DFT results

## Fe2PBi (P-6m2), at 5 GPa
PBE results
remark: doubtful
V/N: 15.1 Å3/atom

## tetragonal copper(II) sulphide (P42/mmc, no. 131), -3% [110] uniaxial strain
PBE+D4 results
V/N: 17.7 Å3/atom
observed: unstrained CuS (P63/mmc): volume 16.96 Å³/atom (295 K, diffraction)

## orthorhombic Pd2AuAg (Pmm2, no. 25)
EAM (force field) results
V/N: 15.8 Å3/atom

## tetragonal TiCu2Al (P4mm, no. 99)
PET-OMat-S (machine-learned potential) results
V/N: 13.9 Å3/atom
observed: TiCu2Al (Fm-3m): volume 13.66 Å³/atom (diffraction)

## CdZnSeTe (P3m1), -1% biaxial strain in the (0001) plane
PBE results
V/N: 29.6 Å3/atom

## tetragonal NbZrCN (P4/mmm, no. 123)
LDA results
V/N: 11.3 Å3/atom

## tetragonal Ag4FCl3 (P4/mmm, no. 123), (110) in-plane biaxial strain of -0.5%
SevenNet-0 (machine-learned potential) results
V/N: 20.9 Å3/atom

## tetragonal ordered SnTe0.5S0.5 (P4/mmm, no. 123)
PBE results
V/N: 29.2 Å3/atom